{"formula": "orthorhombic AlB₃P₂Sb₂", "sg": "Cmm2", "xc": "PET-MAD-S 1.6 (machine-learned potential)", "volume [Å³ per atom]": 16.9}
{"formula": "hexagonal Pb₂CGe", "sg": "P6₃mc", "xc": "DFT-r2SCAN", "volume [Å³ per atom]": 25.0}
{"formula": "Hg7SeTe6", "sg": "R3m", "xc": "DFT-r2SCAN", "remark": "without LO-TO splitting", "highest zone-center phonon [cm⁻¹]": 158}
{"formula": "tetragonal Mg₅STe₄", "sg": "I4̄", "xc": "r2SCAN+rVV10", "volume [Å³ per atom]": 30.9}
{"formula": "monoclinic SO₃", "sg": "P2₁/c", "case": "+2.25% biaxial strain in the (001) plane", "xc": "r2SCAN+rVV10", "volume [Å³ per atom]": 13.1, "experimental value": "unstrained SO3 (P21/c): volume 13.78 Å³/atom (diffraction)"}
{"formula": "rhombohedral In₄GaAs₃Sb₂", "sg": "R3m", "case": "at 1.5 GPa", "xc": "DFT-r2SCAN", "lattice constant a [Å]": 4.349, "lattice constant c [Å]": 53.50, "density [g/cm³]": 5.668, "mean distance to the nearest neighbour [Å]": 2.630, "shortest distance from As to its first shell of neighbours [Å]": 2.595, "longest distance from As to its first shell of neighbours [Å]": 2.649}
{"formula": "tetragonal Fe₆AlGe", "sg": "P4/mmm", "xc": "BEEF-vdW", "magnetic moment [μB per atom]": 1.69}
{"formula": "rhombohedral KMg₄Sb₃", "sg": "R3̄m", "case": "+2% biaxial strain in the (0001) plane", "xc": "GW (G0W0 from r2SCAN)", "theoretical smallest direct gap [eV]": 1.591}
{"formula": "trigonal Mg₂Y₃Zn", "sg": "P3̄m1", "xc": "DFT-PBEsol", "bulk modulus [GPa]": 49}
{"formula": "tetragonal Ge₉Si", "sg": "I4̄", "xc": "DFT (LDA)", "formation energy [eV per atom]": 0.00}
{"formula": "monoclinic In₄TeSe₂S", "sg": "Cm", "xc": "SevenNet-0+D3(BJ) (machine-learned potential)", "formation energy [eV per atom]": -0.45}
{"formula": "InAlS2", "sg": "P-1", "xc": "WC", "theoretical smallest direct gap [eV]": 0.473}
{"formula": "orthorhombic TaVAl", "sg": "Imma", "xc": "DFT-HSE06", "theoretical band gap [eV]": 0.00}
{"formula": "tetragonal Pd₂PtSn", "sg": "P4/mmm", "xc": "optB88-vdW", "density of states within about 0.4 eV of the Fermi level [states/eV per atom]": 0.358, "energy of mixing from Pt3Sn and Pd3Sn in the Pm-3m structure [meV/atom]": -15.16}
{"formula": "CdI2-type HfS₂", "case": "-4.5% uniaxial strain along [11-20], other dimensions held", "xc": "rev-vdW-DF2", "theoretical band gap [eV]": 0.44, "experimental value": "unstrained HfS2 (P-3m1): band gap 1.9 eV"}
{"formula": "rhombohedral BaCO₃", "sg": "R3m", "case": "-1% biaxial strain in the (0001) plane", "xc": "OFR2", "volume [Å³ per atom]": 14.5, "experimental value": "unstrained BaCO3 (Pnma): volume 15.23 Å³/atom (diffraction)"}
{"formula": "orthorhombic Sr₂IrPtN₂", "sg": "Pmmm", "xc": "DFT (LDA)", "volume [Å³ per atom]": 17.7}
{"formula": "rhombohedral Cd₄Zn₄S₅Se₃", "sg": "R3m", "xc": "DFT-r2SCAN", "lowest optical phonon at the zone centre (negative if imaginary) [cm⁻¹]": 20.22}
{"formula": "monoclinic AgZnInS₃", "sg": "Cm", "case": "on the lattice of AgCdInS3", "xc": "SCAN+rVV10", "theoretical smallest direct gap [eV]": 0.648}
{"formula": "orthorhombic Ti₂NiB₂", "sg": "Cmmm", "xc": "DFT-r2SCAN", "volume [Å³ per atom]": 10.5}
{"formula": "tetragonal RuPd₂NiGe₂", "sg": "P4̄m2", "xc": "SOGGA", "remark": "without LO-TO splitting", "highest zone-center phonon [cm⁻¹]": 292}
{"formula": "SrMg6In2", "sg": "P4/mmm", "xc": "DFT-PBEsol", "bulk modulus [GPa]": 38}
{"formula": "orthorhombic CaCd₂Zn₂Te₅", "sg": "Imm2", "xc": "DFT-r2SCAN", "theoretical band gap [eV]": 1.49}
{"formula": "TaRuIrAl", "sg": "Pmmm", "xc": "DFT (LDA)", "remark": "doubtful: it includes the strain energy of another functional's geometry", "formation energy [eV per atom]": -0.59}
{"formula": "tetragonal LaCuOSe", "sg": "P4/nmm", "xc": "DFT-r2SCAN", "remark": "without LO-TO splitting", "highest zone-center phonon [cm⁻¹]": 442}
{"formula": "orthorhombic InSbS₃", "sg": "Cmc2₁", "case": "-2.4% uniaxial strain along [010]", "xc": "PBE0", "theoretical band gap [eV]": 1.65}
{"formula": "B11 TiAg", "sg": "P4/nmm", "xc": "DFT-PBEsol", "density of states within about 0.2 eV of the Fermi level [states/eV per atom]": 0.464}
{"formula": "Zn4Se3Te", "sg": "R3m", "xc": "PET-OMat-S (machine-learned potential)", "elastic constant C44 [GPa]": 21.92, "Poisson's ratio (Hill average)": 0.287, "longitudinal speed of sound in a polycrystal [km/s]": 4.053, "transverse speed of sound in a polycrystal [km/s]": 2.217, "elastic Debye temperature [K]": 251.4}
{"formula": "tetragonal Y₂CoZnC", "sg": "P4/mmm", "xc": "PET-OMat-S (machine-learned potential)", "lowest optical phonon at the zone centre (negative if imaginary) [cm⁻¹]": 56.90}
{"formula": "hexagonal Hf₃ZrC₄", "sg": "P6̄m2", "xc": "DFT-PBEsol", "resistivity from phonons at 300 K (in the basal plane) [μΩ cm]": 14.36, "resistivity from phonons at 300 K (along c) [μΩ cm]": 10.07, "electron-phonon coupling constant λ": 0.221, "electrons' mean free path at 300 K [nm]": 19.24}
{"formula": "BeZnTe2", "sg": "I-42d", "xc": "DFT-HSE06", "theoretical band gap [eV]": 2.78}
{"formula": "fluorite-type SrCl₂", "case": "-2.4% uniaxial strain along [110]", "xc": "MACE-MPA-0+D3(BJ) (machine-learned potential)", "energy relative to the unstrained cell [meV/atom]": 1.669, "uniaxial stress, positive in tension [GPa]": -0.778}